Computed values

We ran RPBE on CdCl2 (space group R-3m) (remark: it relaxed far from the starting structure) and found that its formation energy from the elements is -1.10 eV/atom. In experiments on it, the formation enthalpy is -391 kJ/mol, or -1.351 eV/atom (298 K).
When yellow-phase CsSnI3 (space group Pnma, #62) is calculated with vdW-DF2, the formation energy from the elements is -1.06 eV/atom.
When RbInS2 (space group C2/c, #15) is calculated with PBE0, the formation energy from the elements is -1.10 eV/atom.
When HfPtSn (space group F-43m, #216) is calculated with vdW-DF2, the formation energy from the elements is -0.82 eV/atom.
We ran OFR2 on 1T-TiS2 and found that its formation energy from the elements is -1.44 eV/atom. In experiments on it, the formation enthalpy is -1.406 eV/atom (hexagonal, 298 K).
We ran AM05 on rock-salt TmAs and found that its formation energy from the elements is -1.51 eV/atom. When it is measured, the formation enthalpy is -72.8 kcal/mol (NaCl structure).
When InSb2S4Cl (space group C2/m, #12) is calculated with vdW-DF-cx, the formation energy from the elements is -0.55 eV/atom.
When Cr2N (space group P-31m, #162) is calculated with r²SCAN+rVV10, the formation energy from the elements is -0.48 eV/atom. As measured, it has a formation enthalpy of -26.5 kcal/mol, or -0.383 eV/atom (298 K).
When lawrencite (FeCl2) (space group R-3m, #166) is calculated with r2SCAN meta-GGA, the formation energy from the elements is -1.10 eV/atom. Experimentally, it has a formation enthalpy of -341.8 kJ/mol (298 K, review of thermochemical data).
When Zr5Pb3 (space group P63/mcm, #193) is calculated with r²SCAN+D3, the formation energy from the elements is -0.40 eV/atom. Experimentally, it has a formation enthalpy of -404 kJ/mol, or -0.524 eV per atom (give or take 0.032, by direct synthesis calorimetry).
We ran B3LYP on chalcopyrite LiGaTe2 (space group I-42d) and found that its formation energy from the elements is -0.82 eV/atom.
We ran vdW-DF-cx on chalcopyrite CdSiAs2 (space group I-42d, #122) and found that its formation energy from the elements is -0.09 eV/atom. Experiment gives it a formation enthalpy of -74.5 kJ/mol, or -0.193 eV/atom.
When rock-salt LaSe is calculated with PBE0, the formation energy from the elements is -2.21 eV/atom. As measured, it has a formation enthalpy of -2.0651 eV/atom (298 K).
When α-PdSn2 is calculated with PET-OMATPES (a learned potential that was trained on r²SCAN), at its own relaxed structure and not DFT's, the formation energy from the elements is -0.32 eV/atom. Measurements on PdSn2 (I41/acd) find a formation enthalpy of -150 kJ/mol (at 300 K, by direct drop calorimetry).
When inverse spinel NiFe2O4 (space group Imma, #74) is calculated with BEEF-vdW, the formation energy from the elements is -1.20 eV/atom. Measurements on NiFe2O4 (trevorite, Fd-3m) find a formation enthalpy of -258.1 kcal/mol, or -1.599 eV/atom.
We ran LAK on pyrite-type OsTe2 and found that its formation energy from the elements is -0.06 eV/atom.